DFT results

PBEsol+D3 predicts that Ga3Au5 in P4/mmm (remark: doubtful: it includes the strain energy of another functional's geometry) has an E_form of -0.17 eV per atom.
evGW0@PBEsol predicts that CaZrSi2O7 in C2 has a calculated Eg of 7.75 eV.
r2SCAN gives Sn2InAu4Sb in Pmm2 an E_form of -0.09 eV per atom.
vdW-DF2 predicts that ZnCsP in P-6m2 (-0.8% strain applied along the [1-100] axis) has a CBM effective mass of 0.08 m₀.
HSE06 predicts that Na3SeH in Pm-3m has a calculated Eg of 3.86 eV.
MS-B86bl gives Zn8Si in I4/mmm (remark: doubtful: the k-mesh, or the interpolation on it, may be too coarse) a density of electronic states g(E) within roughly 0.2 eV on either side of the Fermi level of 0.267 states/eV per atom.
GW (G₀W₀@r2SCAN) gives MoW3O12 in I4mm (under biaxial strain of +2% in the (110) plane) a calculated Eg of 1.10 eV.
r2SCAN predicts that GeSiO4 in P1 has a calculated Eg of 5.25 eV.
HSE06 predicts that Cu2Rb2STe in Amm2 (-1.5% strain applied along the [010] axis) has a lattice parameter along the a axis of 5.205 Å, a b-axis length of 5.234 Å, a lattice constant c of 15.45 Å, a mass per unit volume of 3.612 g cm⁻³, a mean distance to the closest neighbouring atom of 2.645 Å and a shortest bond length from Te to its first coordination sphere of 2.453 Å.
PET-OMat-S+D3(BJ) (machine-learned potential) gives C22H12N2O2S in P-1 (at 3 GPa) a lowest optical phonon frequency at Γ (imaginary shown as negative) of 48.79 1/cm.
MGGAC gives CrBiCl6 in C2 (using the BiCrBr6 cell parameters) a net magnetization of 0.38 μB per atom.
PBEsol gives double perovskite NbAlSr2O6 (+3.6% strain applied along the [111] axis) (remark: doubtful: the result may have an error that comes from the set-up or the analysis) a reciprocal of the direction-averaged inverse hole effective mass of 1.174 m₀.
PBEsol predicts that ZnMo2O4 in Fd-3m (+0.75% strain applied along the [110] axis) has a density of electronic states g(E) within roughly 0.4 eV on either side of the Fermi level of 0.492 states/eV per atom, a strain-induced change in total energy of 0.166 meV atom⁻¹ and an applied uniaxial stress (σ > 0 for tension) of 0.752 GPa.
vdW-DF-cx gives Ir3Ta in I4/mmm (remark: doubtful: it includes the strain energy of another functional's geometry) an E_form of -0.62 eV per atom.
MACE-MPA-0 (machine-learned potential) gives PtCo2Fe in P4/mmm a lowest optical phonon frequency at Γ (imaginary shown as negative) of 117.6 1/cm.
rVV10 gives Pb2ZnRh4Fe in P4/mmm (remark: without LO-TO splitting) an ω_max(Γ) of 188 1/cm.
PET-OMat-S (machine-learned potential) gives SnCu8 in I4/mmm an E_form of 0.02 eV per atom.
PBEsol predicts that Ta2MnIr2NiZn2 in P-4m2 has an atomic volume of 13.8 A^3/atom.
HSEsol gives CsTmO2 in R-3m (on the lattice of RbTmO2) a calculated Eg of 0.00 eV.
PBEsol gives Al3InSbAs3 in P3m1 (under biaxial strain of -2% in the (0001) plane) an atomic volume of 24.9 A^3/atom.
PET-OMat-S (machine-learned potential) gives AuSr2P in R3m an E_form of -0.90 eV per atom.
r2SCAN predicts that Pt8AgAu in P2/m has an atomic volume of 15.6 A^3/atom.
N12-SX predicts that Hf2ZnSnO6 in R3 has a calculated Eg (direct) of 4.503 eV and a 50th-percentile optical transition energy of 8.812 eV.
PBEsol+DMFT gives GaCo3Fe2 in P-3m1 (under biaxial strain of +3% in the (0001) plane) a largest long-lived d-shell local moment in the paramagnetic state of 2.570 μB and a max. instantaneous d moment of 2.785 μB.
LDA gives AgRu in Pm-3m a density of electronic states g(E) within roughly 0.2 eV on either side of the Fermi level of 1.443 states/eV per atom and a mean Fermi velocity ⟨vF⟩ of 3.760 10⁵ m/s.
PBEsol predicts that UPd5Al2 in I4/mmm (+2.25% biaxial strain in the (110) plane) has a relative change in the (110) interplanar spacing of -2.274 %.
PBEsol gives Co5Mn3 in Pmm2 (under biaxial strain of +4.5% in the (001) plane) (remark: doubtful) a density of electronic states g(E) within roughly 0.2 eV on either side of the Fermi level of 1.373 states/eV per atom, a spin polarisation near the Fermi level of 11.59 %, a maximum atom-resolved spin moment of 1.328 μB, a strain-induced change in total energy of 62.45 meV atom⁻¹ and an average in-plane stress (tensile positive) of 18.45 GPa.
MACE-MPA-0 (machine-learned potential) predicts that CsInBiH in P3m1 (+2% biaxial strain in the (0001) plane, other dimensions held) has a strain-induced change in total energy of 4.894 meV atom⁻¹ and an average in-plane stress (tensile positive) of 1.089 GPa.
GFN1-xTB (tight binding) predicts that Ge7SiC8 in R3m (at 1 GPa) has a calculated Eg of 0.00 eV.
rVV10 predicts that C2H9N5O7 in P-1 has an atomic volume of 8.4 A^3/atom. Experimentally, C2H9N5O7 (P-1) has a volume of 8.56 Å³/atom (173 K, diffraction).
PBEsol gives SnMgPb2S4 in Pmm2 a reflectance at 589 nm of 45.99 %, a real refractive index (589 nm) of 4.463, an imaginary refractive index (589 nm) of 1.790, a real refractive index (193 nm) of 1.346 and an imaginary refractive index (193 nm) of 1.858.
DD-RSH-CAM gives C20H14N2S6 in P21/c (at 3 GPa) a calculated Eg (direct) of 1.919 eV.